Task: estimate the r2SCAN+rVV10 result for TlNb<sub>3</sub>Te<sub>3</sub> (space group P6<sub>3</sub>/m, #176).
Answer: maximum local moment m<sub>max</sub> 0.48 μB, volume magnetization μ<sub>0M</sub> 0.00 T, unsigned degree of spin polarisation at E<sub>F</sub> 0.0 % and energy of the lowest non-ferromagnetic order relative to the ferromagnetic state -24 meV per magnetic atom

Task: estimate the r2SCAN+U result for Rh2MoO6 (space group P42/mnm).
Answer: V/N 10.7 Å³/atom
Experiment gives it a volume of 10.68 Å³/atom (diffraction).

Q: What does r2SCAN+rVV10 give for CaWP2 (space group P63/mmc)?
A: The enthalpy of formation is -0.80 eV/atom.

Q: What does r2SCAN, for the best-conducting or the mean polarisation give for Ca<sub>3</sub>Mg<sub>4</sub>Si<sub>4</sub> (space group Immm, #71)?
A: The ħω at interband Im ε = 1 (best-conducting or mean polarization) is 0.38 eV.

Task: estimate the r2SCAN meta-GGA result for TaWO5(ClO2) (space group P-1).
Answer: electronic dielectric constant 4.71

Task: estimate the r2SCAN+D4 result for ZnGeClF<sub>3</sub> (space group Pmn2<sub>1</sub>, #31).
Answer: mass per unit volume 3.39 g/cc and E<sub>compound</sub> − E<sub>competing</sub> phases 72 meV/atom

Task: estimate the r2SCAN+rVV10 result for PdIBr (space group I41).
Answer: mass per unit volume 5.84 g/cc, E<sub>compound</sub> − E<sub>competing</sub> phases 93 meV/atom and energy of cohesion 2.71 eV/atom

Q: What does r2SCAN+rVV10 give for Mg<sub>2</sub>PBr (space group Pna2<sub>1</sub>, #33)?
A: The enthalpy of formation is -0.97 eV/atom.